DFT results

compound & symmetry & case & theory & remark & result & measured \\
\hline
Hf-Nb-Pd compound HfNb$_{5}$Pd$_{2}$ & Immm, #71 & +1% biaxial strain in the (100) plane & DFT-PBEsol & - & volume 17.2 Å³ per atom & - \\
AuGeP & R3m, #160 & - & PET-OMAD-S (machine-learned potential) & - & lowest optical phonon at the zone centre (negative if imaginary) 76.45 cm⁻¹ & - \\
Ta2NbRh & P4/mmm & - & DFT-HSE06 & - & density of states within about 0.2 eV of the Fermi level 0.517 states/eV per atom; mean Fermi velocity 4.848 10⁵ m/s & - \\
MgAg$_{2}$SnSe$_{4}$ (magnesium silver tin selenide) & I-42m, #121 & - & SevenNet-l3i5+D3(BJ) (machine-learned potential) & without LO-TO splitting & highest zone-center phonon frequency 278 cm⁻¹ & - \\
CdGa4P4Se & R3m & +1% uniaxial strain along [0001] & evGW@r2SCAN & - & theoretical smallest direct gap 2.347 eV & - \\
CdMg$_{2}$Zn$_{2}$Se$_{5}$ (cadmium magnesium zinc selenide) & R3m, #160 & - & TASK & - & theoretical band gap 2.87 eV & - \\
body-centered tetragonal In & - & +3% biaxial strain in the (100) plane & DFT-HSE06 & - & theoretical band gap 0.00 eV & unstrained In (I4/mmm): band gap = 0 eV (a metal, no gap) \\
Mo-Rh-Cu compound Mo$_{2}$RhCu & Pmmm, #47 & - & DFT (LDA) & - & volume 13.5 Å³ per atom & - \\
Ga-Al-Bi compound GaAl$_{2}$Bi$_{3}$ & Imm2, #44 & - & PET-OMat-S (machine-learned potential) & without LO-TO splitting & highest zone-center phonon frequency 268 cm⁻¹ & - \\
KSrHgSb (potassium strontium mercury antimonide) & F-43m, #216 & - & DFT-r2SCAN & - & theoretical band gap 1.26 eV & - \\
ZrS$_{2}$ (zirconium sulfide) & R-3m, #166 & - & r2SCAN+rVV10 & - & volume 23.4 Å³ per atom & - \\
La-Ru-Ag compound La$_{2}$RuAg & P2$_{1}$/m, #11 & - & DFT-PBEsol & - & theoretical band gap 0.00 eV & - \\
MnMg$_{3}$Se$_{2}$Te$_{2}$ & R3m, #160 & - & DFT-HSE06 & not the ground state & largest spin moment on one atom 4.650 μB & - \\
Ta-Pd-Al compound TaPd$_{2}$Al & P4/mmm, #123 & -1% biaxial strain in the (001) plane & DFT-PBEsol & without LO-TO splitting & highest zone-center phonon frequency 308 cm⁻¹ & - \\
Mo-Zn compound MoZn$_{7}$ & Fm-3m, #225 & - & optPBE-vdW & - & theoretical band gap 0.00 eV & - \\
BaMoO$_{4}$ (barium molybdenum oxide) & P2$_{1}$/m, #11 & - & DFT-r2SCAN & without LO-TO splitting & highest zone-center phonon frequency 913 cm⁻¹ & BaMoO4 (I41/a): highest zone-centre phonon = 892 cm⁻¹ (spontaneous Raman) \\